wurtz-stannite Ag2CdSiS4 / HSE06 hybrid DFT / theoretical largest spacing between adjacent energy levels near the Fermi level 2.238 eV / theoretical energy separation between the highest filled and lowest empty states 2.238 eV; vs experiment: band gap = 2.56 eV (powder, diffuse reflectance)
ordered MgSe0.5Te0.5 (No. 8), indium substituting for magnesium (site 4 of 4), 1 in every 16 substituted / HSE06 hybrid DFT / theoretical largest spacing between adjacent energy levels near the Fermi level 1.577 eV / theoretical energy separation between the highest filled and lowest empty states 0.455 eV / total spin magnetic moment of the cell 1 Bohr magnetons / maximum local spin moment 0.256 Bohr magnetons
ZnSnSi2O7 (No. 15) / GW (G0W0@r2SCAN) / theoretical largest spacing between adjacent energy levels near the Fermi level 5.594 eV / theoretical energy separation between the highest filled and lowest empty states 5.594 eV
US2O9 (No. 2), neutral copper in an interstitial position, 24-atom simulation cell / r2SCAN meta-GGA (remark: doubtful) / theoretical largest spacing between adjacent energy levels near the Fermi level 0.599 eV
ordered CdS0.2Se0.8 (No. 8), aluminum substituting for cadmium (site 1 of 5), 1 in every 15 substituted / HLE17 / theoretical largest spacing between adjacent energy levels near the Fermi level 1.544 eV / theoretical energy separation between the highest filled and lowest empty states 0.000 eV
zincblende boron phosphide / HSE06 hybrid DFT / theoretical largest spacing between adjacent energy levels near the Fermi level 2.013 eV / theoretical energy separation between the highest filled and lowest empty states 2.013 eV; vs experiment: band gap = 2.0 eV (zinc blende)
ZnBi2MnO6 (No. 146), neutral oxygen vacancy (3-fold site), 30-atom simulation cell / HSE06 hybrid DFT / theoretical largest spacing between adjacent energy levels near the Fermi level 1.076 eV / theoretical energy separation between the highest filled and lowest empty states 0.414 eV / total spin magnetic moment of the cell 9 Bohr magnetons / maximum local spin moment 3.308 Bohr magnetons
copper metasilicate (No. 51), chlorine substituting for oxygen (2-fold site), 1 in every 18 substituted / optPBE-vdW (remark: not the ground state; doubtful: the moment doesn't fit the electron count, so bands are partly filled on this k-mesh) / theoretical largest spacing between adjacent energy levels near the Fermi level 1.529 eV / theoretical energy separation between the highest filled and lowest empty states 0.000 eV; vs experiment: undoped CuSiO3 (dehydrated dioptase, R-3): band gap = 3.52 eV (powder, 300 K, UV-VIS reflectance)
RbLiPdF6 (No. 149), neutral hydrogen in an interstitial position, 27-atom simulation cell / HSE06 hybrid DFT / theoretical largest spacing between adjacent energy levels near the Fermi level 3.049 eV / theoretical energy separation between the highest filled and lowest empty states 3.049 eV / total spin magnetic moment of the cell 1 Bohr magnetons / maximum local spin moment 0.645 Bohr magnetons
InAsS4 (No. 82) / DD-r2SCANH / theoretical largest spacing between adjacent energy levels near the Fermi level 3.434 eV / theoretical energy separation between the highest filled and lowest empty states 3.434 eV
lithium arsenide (No. 194), neutral arsenic vacancy, 24-atom simulation cell / r2SCAN meta-GGA (remark: doubtful: the moment doesn't fit the electron count, so bands are partly filled on this k-mesh) / theoretical largest spacing between adjacent energy levels near the Fermi level 0.459 eV / theoretical energy separation between the highest filled and lowest empty states 0.000 eV
ordered MoS1.5Te0.5 (No. 25), iron substituting for molybdenum (site 4 of 4), 1 in every 8 substituted / HSE06 hybrid DFT (remark: doubtful: the moment doesn't fit the electron count, so bands are partly filled on this k-mesh) / theoretical largest spacing between adjacent energy levels near the Fermi level 0.234 eV / theoretical energy separation between the highest filled and lowest empty states 0.000 eV / total spin magnetic moment of the cell 2.5 Bohr magnetons / maximum local spin moment 3.290 Bohr magnetons
zincblende zinc sulphide (No. 216), gold substituting for zinc, x_Au = 6.25% / HSE06 hybrid DFT / theoretical largest spacing between adjacent energy levels near the Fermi level 2.796 eV / theoretical energy separation between the highest filled and lowest empty states 0.000 eV; vs experiment: undoped ZnS (zinc-blende, F-43m): band gap = 3.67 eV (298 K, direct, optical absorption)
hexagonal lanthana, silicon substituting for oxygen (6-fold site), x_Si = 11.1% / EV93 (remark: doubtful) / theoretical largest spacing between adjacent energy levels near the Fermi level 1.068 eV; vs experiment: undoped La2O3 (P-3m1): band gap = 5.5 eV (optical edge)
ordered In0.2Ga0.8As0.8Sb0.2 (No. 8), neutral arsenic vacancy (site 4 of 4), 30-atom simulation cell / HSE06 hybrid DFT / theoretical largest spacing between adjacent energy levels near the Fermi level 0.456 eV / theoretical energy separation between the highest filled and lowest empty states 0.000 eV
In4P3As (I212121), Pb substituting for In (next to 4 P), 6.25% Pb / r2SCAN meta-GGA / theoretical largest spacing between adjacent energy levels near the Fermi level 0.291 eV / theoretical energy separation between the highest filled and lowest empty states 0.000 eV